| Crystal | Space group | System | measured | Functional | Remark | Result |
|---|---|---|---|---|---|---|
| cubic Cs2CdNiF6 (cesium cadmium nickel fluoride) | Fm-3m | - | - | GW (G₀W₀@r2SCAN) | not the ground state | calculated maximum gap around the Fermi energy 5.690 eV; calculated energy of the lowest unoccupied state relative to the highest occupied state 5.690 eV |
| orthorhombic AgCNS | Pnnm | Mg substituting for Ag, 1 in 8 | AgCNS (C2/c): band gap 3.4 eV (powder, nanostructure, diffuse reflectance) | DFT-HSE06 | doubtful | calculated maximum gap around the Fermi energy 1.230 eV |
| orthorhombic Mg3CrN4 (magnesium chromium nitride) | Pmn2_1 | Si-on-N substitution (Si_N) (site 1 of 3), with 6.25% silicon | - | DFT-PBEsol | - | calculated maximum gap around the Fermi energy 0.396 eV; calculated energy of the lowest unoccupied state relative to the highest occupied state 0.000 eV |
| rhombohedral Ca2BiSbO6 | R3 | Sn-on-Bi substitution (Sn_Bi), 1/4 substitution | - | DFT-HSE06 | - | calculated maximum gap around the Fermi energy 1.585 eV; calculated energy of the lowest unoccupied state relative to the highest occupied state 0.926 eV; total magnetic moment per cell 1 μ_B; maximum local spin moment 0.364 μ_B |
| In2Si2O7 | C2/m | Co substituting for In, 1 in 6 | - | RS-DDH | - | calculated maximum gap around the Fermi energy 4.378 eV; calculated energy of the lowest unoccupied state relative to the highest occupied state 4.378 eV; total magnetic moment per cell 4 μ_B; maximum local spin moment 3.266 μ_B |
| tetragonal Ba3ZnN2O | P4/mmm | Si-on-N substitution (Si_N), 1/8 substitution | - | HISS | - | calculated maximum gap around the Fermi energy 0.995 eV; calculated energy of the lowest unoccupied state relative to the highest occupied state 0.000 eV; total magnetic moment per cell 1 μ_B; maximum local spin moment 0.227 μ_B |
| Na3AlAs2 | Ibam | P substituting for As, 1 in 16 | - | DFT-HSE06 | - | calculated maximum gap around the Fermi energy 1.657 eV; calculated energy of the lowest unoccupied state relative to the highest occupied state 1.657 eV |
| hexagonal La3AgSnSe7 (lanthanum silver tin selenide) | P6_3 | I-on-Se substitution (I_Se) (site 2 of 3), 1/14 substitution | - | DFT-HSE06 | doubtful: the run may have ended in a false, metastable or unconverged electronic or spin state | calculated maximum gap around the Fermi energy 1.234 eV; calculated energy of the lowest unoccupied state relative to the highest occupied state 0.000 eV; total magnetic moment per cell 0.000 μ_B; maximum local spin moment 0.000 μ_B |
| VNbW2O10 | P4mm | neutral O vacancy (next to 1 V), 28-atom cell | - | DFT-HSE06 | - | calculated maximum gap around the Fermi energy 1.717 eV; calculated energy of the lowest unoccupied state relative to the highest occupied state 0.942 eV; total magnetic moment per cell 2 μ_B; maximum local spin moment 1.989 μ_B |
| monoclinic MgHg2STe2 | Cm | - | - | DFT-HSE06 | - | calculated maximum gap around the Fermi energy 0.851 eV; calculated energy of the lowest unoccupied state relative to the highest occupied state 0.851 eV |
| Li3TaSSe3 | R3m | neutral F interstitial, 32-atom cell | - | DFT-r2SCAN | - | calculated maximum gap around the Fermi energy 2.674 eV; calculated energy of the lowest unoccupied state relative to the highest occupied state 0.085 eV |
| orthorhombic Pb6Se5Te | Pmmm | - | - | DFT-r2SCAN | - | calculated maximum gap around the Fermi energy 0.521 eV; calculated energy of the lowest unoccupied state relative to the highest occupied state 0.521 eV |
| Al6N2P3As | Cm | Zn substituting for Al (site 6 of 6), 1 in 18 | - | DFT-HSE06 | - | calculated maximum gap around the Fermi energy 0.835 eV; calculated energy of the lowest unoccupied state relative to the highest occupied state 0.000 eV |
| orthorhombic ordered CsCl0.25I0.75 | Cmmm | neutral native I interstitial (I_i), 32 atoms per supercell | - | r2SCAN+rVV10 | doubtful: the cell, or its vacuum, may be too small for this result | calculated maximum gap around the Fermi energy 3.279 eV; calculated energy of the lowest unoccupied state relative to the highest occupied state 0.000 eV |
| monoclinic ScInGa2O6 (scandium indium gallium oxide) | Cm | neutral vacant Ga site (Vac_Ga) (4-fold site), 30 atoms per supercell | - | DFT-HSE06 | - | calculated maximum gap around the Fermi energy 2.541 eV; calculated energy of the lowest unoccupied state relative to the highest occupied state 2.541 eV; total magnetic moment per cell 3 μ_B; maximum local spin moment 0.845 μ_B |
| orthorhombic Ca3ZnO4 (calcium zinc oxide) | Pmn2_1 | neutral vacant O site (Vac_O) (site 2 of 3), 32 atoms per supercell | - | DFT-HSE06 | - | calculated maximum gap around the Fermi energy 2.253 eV; calculated energy of the lowest unoccupied state relative to the highest occupied state 2.253 eV |
| wolframite-type MgMoO4 | - | Ga-on-Mg substitution (Ga_Mg), 1/4 substitution | undoped MgMoO4 (C2/m): band gap 4.97 eV (single crystal, optical absorption edge) | DFT-PBEsol | doubtful: the moment doesn't fit the electron count, so bands are partly filled on this k-mesh | calculated maximum gap around the Fermi energy 2.367 eV; calculated energy of the lowest unoccupied state relative to the highest occupied state 0.000 eV |
| orthorhombic ordered AlP0.875As0.125 | Amm2 | neutral vacant P site (Vac_P) (site 2 of 5), 32 atoms per supercell | - | DFT-HSE06 | doubtful | calculated maximum gap around the Fermi energy 1.199 eV; total magnetic moment per cell 1 μ_B |
| orthorhombic SrN6 (strontium nitride) | Fddd | neutral vacant N site (Vac_N) (2-fold site), 56 atoms per supercell | - | DFT-HSE06 | - | calculated maximum gap around the Fermi energy 3.642 eV; calculated energy of the lowest unoccupied state relative to the highest occupied state 1.364 eV; total magnetic moment per cell 1 μ_B; maximum local spin moment 0.181 μ_B |
| orthorhombic ScAg2ZnF7 (scandium silver zinc fluoride) | Imm2 | - | - | DFT-r2SCAN | - | calculated maximum gap around the Fermi energy 2.388 eV; calculated energy of the lowest unoccupied state relative to the highest occupied state 2.388 eV |
| MgHg2ZnTe4 | P3m1 | Au substituting for Zn, 1 in 4 | - | DFT-HSE06 | - | calculated maximum gap around the Fermi energy 0.711 eV; calculated energy of the lowest unoccupied state relative to the highest occupied state 0.000 eV |
| Zn3SbI3 | Pm | neutral Zn-on-Sb antisite, 28-atom cell | - | DFT-PBEsol | - | calculated maximum gap around the Fermi energy 0.520 eV; calculated energy of the lowest unoccupied state relative to the highest occupied state 0.000 eV |
| tetragonal Sr2SnO4 (strontium tin oxide) | P4_2/ncm | - | Sr2SnO4 (Cmce): optical gap 4.6 eV (roughly, at an unstated temperature, by optical absorption) | vdW-DF3-opt1 | - | calculated maximum gap around the Fermi energy 2.982 eV; calculated energy of the lowest unoccupied state relative to the highest occupied state 2.982 eV |
| In2Ga3N5 | Imm2 | - | In2Ga3N5 (alloy, P63mc): band gap 2.05 eV (film, optical transmission) | DFT-HSE06 | - | calculated maximum gap around the Fermi energy 1.659 eV; calculated energy of the lowest unoccupied state relative to the highest occupied state 1.659 eV |
| orthorhombic CdSnPSb | I2_12_12_1 | Al-on-Sn substitution (Al_Sn), 1/8 substitution | - | DFT-HSE06 | - | calculated maximum gap around the Fermi energy 0.343 eV; calculated energy of the lowest unoccupied state relative to the highest occupied state 0.000 eV |
| rhombohedral ZrNb3O6 (zirconium niobium oxide) | R-3 | W-on-Nb substitution (W_Nb), 1/12 substitution | - | DFT-HSE06 | - | calculated maximum gap around the Fermi energy 0.992 eV; calculated energy of the lowest unoccupied state relative to the highest occupied state 0.893 eV; total magnetic moment per cell 1 μ_B; maximum local spin moment 0.424 μ_B |
| tetragonal CdInAlSe4 (cadmium indium aluminum selenide) | I-4 | P-on-Se substitution (P_Se), 1/20 substitution | - | DD-RSH-CAM | - | calculated maximum gap around the Fermi energy 2.259 eV; calculated energy of the lowest unoccupied state relative to the highest occupied state 2.259 eV; total magnetic moment per cell 1 μ_B; maximum local spin moment 0.374 μ_B |
| Ba2Ag2Se3 | P-1 | Pb substituting for Ag (site 2 of 2), 1 in 8 | - | HSE12 | - | calculated maximum gap around the Fermi energy 1.146 eV; calculated energy of the lowest unoccupied state relative to the highest occupied state 1.016 eV; total magnetic moment per cell 1 μ_B; maximum local spin moment 0.238 μ_B |
| BaGeOsO6 | P312 | - | - | PBE0 | doubtful | calculated maximum gap around the Fermi energy 2.199 eV |
| PtCl2Br2 | P-1 | - | - | HSE06+D3(BJ) | doubtful | calculated maximum gap around the Fermi energy 1.637 eV; calculated energy of the lowest unoccupied state relative to the highest occupied state 1.637 eV |
| monoclinic Zn2Si3O8 | C2/m | neutral native Si interstitial (Si_i), 26 atoms per supercell | - | DFT-HSE06 | - | calculated maximum gap around the Fermi energy 1.951 eV; calculated energy of the lowest unoccupied state relative to the highest occupied state 1.687 eV |
| monoclinic Sr3Al2P4 (strontium aluminum phosphide) | C2/c | - | - | DFT-HSE06 | - | calculated maximum gap around the Fermi energy 1.972 eV; calculated energy of the lowest unoccupied state relative to the highest occupied state 1.972 eV |